Computed values

corundum-type Mg₄Ta₂O₉ by optB86b-vdW (remark: without LO-TO splitting) -> highest zone-center phonon 800 cm-1 [experiment: highest zone-centre phonon = 823 cm⁻¹ (powder, 84 K, Raman scattering)]
zinc-blende GaSb [F-43m] by LAK (remark: without LO-TO splitting) -> highest zone-center phonon 215 cm-1 [experiment: highest zone-centre phonon = 226 cm⁻¹ (by Raman scattering, on a bulk sample)]
marshite (CuI) by LAK (remark: without LO-TO splitting) -> highest zone-center phonon 108 cm-1 [experiment: highest zone-centre phonon = 133.3 cm⁻¹ (zinc blende (gamma), single crystal, 10 K, first-order Raman scattering)]
wurtzite CdS [P63mc] by HSEsol (remark: without LO-TO splitting) -> highest zone-center phonon 306 cm-1 [experiment: CdS (F-43m): highest zone-centre phonon = 246 cm⁻¹ (film, 4.1 nm, 100 K, in situ resonant Raman)]
rhombohedral Sc₃CrO₆ [R3̄, No. 148] by LAK (remark: without LO-TO splitting) -> highest zone-center phonon 694 cm-1
SiP2O7 [Pa-3] by HSE06 (remark: without LO-TO splitting) -> highest zone-center phonon 1378 cm-1 [experiment: highest zone-centre phonon = 1234 cm⁻¹ (cubic, polycrystal, Ag mode, Raman spectroscopy)]
zircon-type ErPO₄ by PBEsol (remark: without LO-TO splitting) -> highest zone-center phonon 1045 cm-1 [experiment: highest zone-centre phonon = 1058 cm⁻¹ (295 K, micro-Raman)]
α-MoO₃ by PBE+D3 (remark: D3 may have made this false; without LO-TO splitting) -> highest zone-center phonon 1030 cm-1 [experiment: highest zone-centre phonon = 992 cm⁻¹ (alpha, orthorhombic layered, 300 K, micro-Raman)]
orthorhombic KNb₃O₈ [Cmcm, No. 63] by PET-OMAD, harmonic, on a structure that the potential relaxed and DFT didn't (remark: without LO-TO splitting) -> highest zone-center phonon 954 cm-1
orthorhombic K₂SO₄ [Pnma, No. 62] by AM05 (remark: without LO-TO splitting) -> highest zone-center phonon 1145 cm-1 [experiment: highest zone-centre phonon = 1146 cm⁻¹ (powder, Raman)]
GaN by r²SCAN-L (remark: without LO-TO splitting) -> highest zone-center phonon 672 cm-1 [experiment: highest zone-centre phonon = 692 cm⁻¹ (300 K, inelastic x-ray scattering)]
Bi2MnTe4 [R-3m] by revPBE+D3 (remark: D3 may have made this false; without LO-TO splitting) -> highest zone-center phonon 156 cm-1
rock-salt CoO [Fm3̄m, No. 225] by rVV10 (remark: without LO-TO splitting) -> highest zone-center phonon 363 cm-1 [experiment: highest zone-centre phonon = 335.7 cm⁻¹ (rocksalt, paramagnetic, single crystal, 295 K, infrared reflectivity)]
K3SbS4 [Cmc21] by HSE06+D3 (remark: without LO-TO splitting) -> highest zone-center phonon 394 cm-1 [experiment: highest zone-centre phonon = 390 cm⁻¹ (powder, Raman)]
rock-salt SnTe [Fm-3m] by HSEsol (remark: negative for an imaginary frequency, so the structure is unstable in this method; without LO-TO splitting) -> highest zone-center phonon -42 cm-1 [experiment: zone-centre TO phonon = 3.2 meV (rock salt, 4 K)]
alpha-Na₃PS₄ by vdW-DF3-opt2 (remark: without LO-TO splitting) -> highest zone-center phonon 537 cm-1 [experiment: highest zone-centre phonon = 570 cm⁻¹ (powder, 100 K, Raman)]
spinel ZnCr₂S₄ [Fd3̄m, No. 227] by r²SCAN+rVV10 (remark: without LO-TO splitting) -> highest zone-center phonon 392 cm-1
cubic KI [Fm3̄m, No. 225] by LAK (remark: without LO-TO splitting) -> highest zone-center phonon 109 cm-1 [experiment: KI (Fm-3m): highest zone-centre phonon = 101 cm⁻¹ (film, far-infrared transmission)]